DFT results

Calculations on Ni₂AgCuAl₂ (#38) (+1.2% biaxial strain in the (001) plane) with PBEsol yield a mean atomic volume of 15.2 Å3/atom.
When LiAs (P21/c) is measured, the volume is 18.01 Å³/atom (diffraction). Calculations on LiAs (#194) with PBE yield a mean atomic volume of 17.0 Å3/atom.
With r2SCAN, we obtain for PtAl₃ (#123) a mean atomic volume of 15.3 Å3/atom.
Calculations on K₂TaNbO₆ (#99) with PBEsol yield a mean atomic volume of 12.7 Å3/atom.
Calculations on Pt5PdGe2Si (Amm2) (-1.5% uniaxial strain along [010]) with PBEsol yield a mean atomic volume of 14.8 Å3/atom.
Calculations on CoAl₂ (#164) with PET-OMat-S (machine-learned potential) yield a mean atomic volume of 13.7 Å3/atom.
With SevenNet-0 (machine-learned potential), we obtain for TiVO₃ (#148) (+1% biaxial strain in the (0001) plane) (remark: not the ground state) a mean atomic volume of 11.0 Å3/atom.
With LDA, we obtain for SnSiO₄ (#216) a mean atomic volume of 21.5 Å3/atom.
In the lab, SiO2 (P41212) shows a volume of 14.11 Å³/atom (10 K, diffraction). Calculations on low cristobalite (SiO₂) with MACE-MPA-0 (machine-learned potential) yield a mean atomic volume of 15.5 Å3/atom.
Calculations on Zn₅STe₄ (#160) (+1.2% biaxial strain in the (0001) plane) with Stillinger-Weber (force field) yield a mean atomic volume of 26.9 Å3/atom.
Calculations on ScCu₃Se₃ (#148) (+3% biaxial strain in the (0001) plane) with r2SCAN yield a mean atomic volume of 19.3 Å3/atom.
Measurements on KBiO2 (C2/c) find a volume of 18.92 Å³/atom (diffraction). Calculations on KBiO₂ (#99) with revPBE+D3(BJ) yield a mean atomic volume of 17.3 Å3/atom.